{"compound": "zincblende zinc selenide", "system": "substitutional C impurity at the Se site (CSe), on 1 of 16 sublattice sites", "method": "HSE06", "remark": "doubtful", "total spin moment per cell [Bohr magnetons]": 0.250, "largest local magnetic moment (spin contribution) [Bohr magnetons]": 0.069}
{"compound": "Y2C (diyttrium carbide)", "system": "film, in (001) orientation,, approx. thickness 8 Å, Sc instead of the outermost Y", "method": "PBEsol", "mean density of states in a window of roughly ±0.2 eV centred on EF [states/eV per atom]": 0.803}
{"compound": "LaYAuZn", "space_group": "#216", "system": "substitutional Cu impurity at the Au site (CuAu), on 1 of 8 sublattice sites", "method": "SevenNet-0 (machine-learned potential)", "substitution energy [eV]": 1.39}
{"compound": "Hf2ZrTi3N6", "space_group": "#8", "method": "PET-MAD-S 1.6 (machine-learned potential)", "formation energy from the elements [eV atom⁻¹]": -1.94}
{"compound": "B31 nickel monosilicide", "method": "PBEsol", "mean density of states in a window of roughly ±0.4 eV centred on EF [states/eV per atom]": 0.268}
{"compound": "Ni6AuAg3In2", "space_group": "P3m1", "method": "PET-OMat-S (machine-learned potential)", "stiffness matrix element C44 [GPa]": 27.92, "Poisson's ratio (Voigt–Reuss–Hill average)": 0.364, "longitudinal sound speed in the polycrystalline material [km s⁻¹]": 4.030, "transverse elastic wave velocity in the polycrystal [km s⁻¹]": 1.865, "Debye temperature derived from elastic moduli [K]": 246.9}
{"compound": "Rh3Al4(0001) surface", "space_group": "#166", "system": "13.4 Å thick film", "method": "r²SCAN", "work function φ [eV]": 4.50}
{"compound": "NiPbF6", "space_group": "R-3", "method": "SevenNet-0 (machine-learned potential)", "remark": "doubtful: it relaxed to a cell whose proportions differ from the given one's by over 8%", "atomic volume [A^3/atom]": 15.7, "lab value": "volume 13.71 Å³/atom (diffraction)"}